DFT results

Formula; Symmetry; Case; Functional; Remark; Result; lab value
elpasolite BiAgCs₂Br₆; -; -; r2SCAN+rVV10; -; highest phonon at Γ with LO-TO splitting 183 cm⁻¹; -
CuHgSe₂O₆; P2₁/c, no. 14; -; revPBE; it relaxed far from the starting structure; "lattice constant a 8.271 Å; lattice constant b 14.453 Å; lattice constant c 8.285 Å; cell angle β 103.52 degrees"; -
GdIn3; Pm-3m; -; BLYP; -; lattice constant a 4.799 Å; a = 4.606 Å (powder, 297 K, X-ray diffraction)
pyrite-type SiP₂; -; -; BLYP; -; volume 17 Å³ per atom; volume = 15.28 Å³/atom (diffraction)
tetragonal BiOCl; P4/nmm, no. 129; on the r2SCAN+rVV10 structure; r2SCANh; -; computed least direct gap 4.12 eV; smallest direct gap = 3.5 eV (298 K, optical absorption)
rutile ZnF₂; P4₂/mnm, no. 136; -; r2SCAN0; -; static dielectric constant 7; -
orthorhombic PbBr₂; -; on the r2SCAN+rVV10 structure; LC-ωPBE; -; computed band gap 8.8 eV; optical gap = 3.97 eV (8 K, polarized reflectance)
α-ZrSi; Pnma; -; r2SCAN+rVV10; -; cohesive energy 6.40 eV per atom; -
HfRh3; Pm-3m; -; DFT (PBEsol); -; "longitudinal speed of sound 5.52 km/s; transverse speed of sound 3.06 km/s; Debye temperature 410 K"; Debye temperature = 400 K (Cu3Au type, calorimetric, annealed 3 h at 1700 °C, low-temperature specific heat)
GdB₆; Pm3̄m, no. 221; -; B3LYP; -; computed band gap 0.0 eV; -
TiCu₂Rb₂S₄; P4₂/mcm, no. 132; -; r2SCAN+D4; -; formation energy -1.2 eV per atom; -
filled skutterudite Fe₄CeP₁₂; -; -; revPBE+D3; -; "elastic constant C33 402 GPa; elastic constant C44 140 GPa; elastic constant C66 140 GPa"; -
β-FeSe; P4/nmm, no. 129; -; PBE+U; in its own antiferromagnetic order; net magnetic moment 0.0 μB per atom; -
In₂Te₃; Imm2, no. 44; -; r2SCAN+D3; -; volume 36 Å³ per atom; In2Te3 (F-43m): volume = 35.18 Å³/atom (diffraction)
EuK₂GeSe₅; P2₁/c, no. 14; -; vdW-DF2; "it relaxed far from the starting structure; in its own antiferromagnetic order"; net magnetic moment 0.0 μB per atom; -
ThO2; Fm-3m; -; BEEF-vdW; -; "isotropic shear modulus 83.3 GPa; isotropic Young's modulus 217 GPa; isotropic Poisson's ratio 0.301; elastic constant C11 342 GPa; elastic constant C12 101 GPa; elastic constant C13 101 GPa"; shear modulus = 94.2 GPa (thorianite, fluorite type), Young's modulus = 250 GPa (298 K, isotropic average from single-crystal elastic constants), Poisson's ratio = 0.284 (single crystal, 298 K, Voigt-Reuss-Hill average of ultrasonic single-crystal constants), C11 = 367 GPa (fluorite, single crystal, 300 K, ultrasonic pulse-echo), C12 = 106 GPa (fluorite, single crystal)
hambergite (Be₂BO₄H); -; -; HSE06+D3; -; computed least direct gap 7.90 eV; -
chalcopyrite GaCuSe₂; -; -; r2SCANh; -; "isotropic shear modulus 32.7 GPa; isotropic Young's modulus 85.1 GPa; isotropic Poisson's ratio 0.299; elastic constant C11 97.6 GPa; elastic constant C12 56.1 GPa; elastic constant C13 57.6 GPa"; -
KZn₄B₃O₉; P2/c, no. 13; -; r2SCANh; -; "lattice constant a 6.881 Å; lattice constant b 4.982 Å; lattice constant c 12.512 Å; cell angle β 92.88 degrees"; -
Ti₂SrBaO₆; Fm3̄m, no. 225; on the r2SCAN structure; LC-ωPBE; -; computed band gap 8.5 eV; Ti2SrBaO6 (alloy, Pm-3m): band gap = 3.46 eV (film, optical absorption edge)
Cu₃KS₂; C2/m, no. 12; -; PBE+D3; -; volume 17 Å³ per atom; volume = 18.23 Å³/atom (diffraction)
413 MAX phase Ti₄AlN₃; -; -; DFT (PBEsol); -; "elastic constant C33 385 GPa; elastic constant C44 169 GPa; elastic constant C66 162 GPa"; -
BiSbTeSe₂; R3m, no. 160; -; r2SCAN meta-GGA; -; cohesive energy 2.74 eV per atom; -
alpha-Li₂O; -; -; vdW-DF-cx; -; bulk modulus 77 GPa; bulk modulus = 82 GPa (300 K, from elastic constants by inelastic neutron scattering)